First-principles data

Within HSE03, an isolated sheet of tetragonal FeMoO4Cl [P4/nmm] (2-layer-thick film) (remark: not the ground state) is found to have a highest spin magnetic moment among all atomic sites of 4.155 Bohr magnetons.
A (010) thin film of RbCo$_3$O$_6$ (ca. 13 Å thick, in the ordered crystal's own setting, outermost Co sites occupied by Rh) was studied in LDA, where its highest spin magnetic moment among all atomic sites equals 0.480 Bohr magnetons.
A niobium-on-germanium substitution (NbGe) in Ga$_2$GeO$_5$ [Pnnm, #58] (site fraction 1/4) was studied in CAM-B3LYP (remark: doubtful: differences from other cells or methods may come from unequal k-meshes, smearings or other settings), where its highest spin magnetic moment among all atomic sites equals 0.509 Bohr magnetons.
manganese tungstate [Cmcm] was studied in r2SCAN+rVV10 (remark: not the ground state), where its highest spin magnetic moment among all atomic sites equals 4.306 Bohr magnetons. Experiment gives MnWO4 (wolframite, monoclinic P2/c) an ordered moment of 4.5 μB (for Mn, 9 K, neutron diffraction).
A gallium-on-lead substitution (GaPb) in PbZrO$_3$ (PZO) [Imma, #74] (site fraction 1/8) was studied in LC-ωPBE (remark: doubtful: differences from other cells or methods may come from unequal k-meshes, smearings or other settings), where its highest spin magnetic moment among all atomic sites equals 0.192 Bohr magnetons.
Within SCAN+rVV10, YFeF$_6$ [C2/m, #12] is found to have a highest spin magnetic moment among all atomic sites of 4.290 Bohr magnetons.
A-site-ordered perovskite Al4Mn3YO12 was studied in WC (remark: not the ground state), where its highest spin magnetic moment among all atomic sites equals 3.196 Bohr magnetons.
Within PBEsol, a bismuth-on-sulfur substitution (BiS) (site 2 of 4) in SrB$_2$S$_4$ [Cc, #9] (site fraction 1/24) (remark: doubtful: the result may have an error that comes from the set-up or the analysis) is found to have a highest spin magnetic moment among all atomic sites of 0.177 Bohr magnetons.
MgVO$_2$ [I4$_1$/amd, #141] was studied in r2SCAN+D3(BJ), where its highest spin magnetic moment among all atomic sites equals 2.284 Bohr magnetons.
TiMnO$_4$ [P2/c, #13] was studied in PBEsol (remark: not the ground state), where its highest spin magnetic moment among all atomic sites equals 2.456 Bohr magnetons.
Within MS-PBEl, a sheet of MnRhCl6 [C2] (2 layers) is found to have a highest spin magnetic moment among all atomic sites of 3.792 Bohr magnetons.
Within HSE06, Co$_3$In$_2$O$_8$ [C2/m, #12] is found to have a highest spin magnetic moment among all atomic sites of 0.293 Bohr magnetons.
spinel nickel germanate was studied in LDA+U, where its highest spin magnetic moment among all atomic sites equals 1.751 Bohr magnetons. When it is measured, the ordered moment is 2.2 μB (cubic, for Ni, 4.2 K).
K6MnTe4 [P63mc] was studied in PBEsol, where its highest spin magnetic moment among all atomic sites equals 4.272 Bohr magnetons.
Within HSE06, the FeCo$_5$Ni$_2$ (100) surface [I4/mmm, #139] (thickness t = 6.9 Å) is found to have a highest spin magnetic moment among all atomic sites of 3.393 Bohr magnetons.
Within r2SCAN+rVV10, the (11-20) surface of CoPbO6At [P312] (7.8 Å film) is found to have a highest spin magnetic moment among all atomic sites of 1.086 Bohr magnetons.
Ba$_3$Er$_2$O$_5$Cl$_2$ [I4/mmm, #139] was studied in PBEsol, where its highest spin magnetic moment among all atomic sites equals 2.850 Bohr magnetons.
Within PBEsol+U, U2O2Cl5 [Cmmm] is found to have a highest spin magnetic moment among all atomic sites of 1.578 Bohr magnetons.
A neutral zinc vacancy (VZn) (6-fold site) in MgZn$_3$Sn$_2$O$_8$ [Imm2, #44] (28-site supercell) was studied in r2SCAN, where its highest spin magnetic moment among all atomic sites equals 0.337 Bohr magnetons.
Within r2SCAN, FeIn$_2$Se$_4$ (iron indium selenide) [I$\bar{4}$, #82] is found to have a highest spin magnetic moment among all atomic sites of 3.441 Bohr magnetons.
the Mn$_2$SnF$_6$ (11$\bar{2}$0) surface [P$\bar{3}$1m, #162] (thickness t = 8.3 Å) was studied in r2SCAN+rVV10, where its highest spin magnetic moment among all atomic sites equals 4.391 Bohr magnetons.
Within r2SCAN, LiVF$_4$ [Cmmm, #65] is found to have a highest spin magnetic moment among all atomic sites of 1.874 Bohr magnetons.
Within r2SCAN, a lanthanum-on-vanadium substitution (La$_\text{V}$) in scheelite-type lutetium orthovanadate (12.5% La doping) (remark: doubtful: the cell's symmetry or starting geometry may have kept it from a lower structure) is found to have a highest spin magnetic moment among all atomic sites of 0.341 Bohr magnetons.
The (110) surface plane of monoclinic Tl2RuCl2Br4 [C2/m] (t_film = 11.3 Å) was studied in HSE06, where its highest spin magnetic moment among all atomic sites equals 1.515 Bohr magnetons.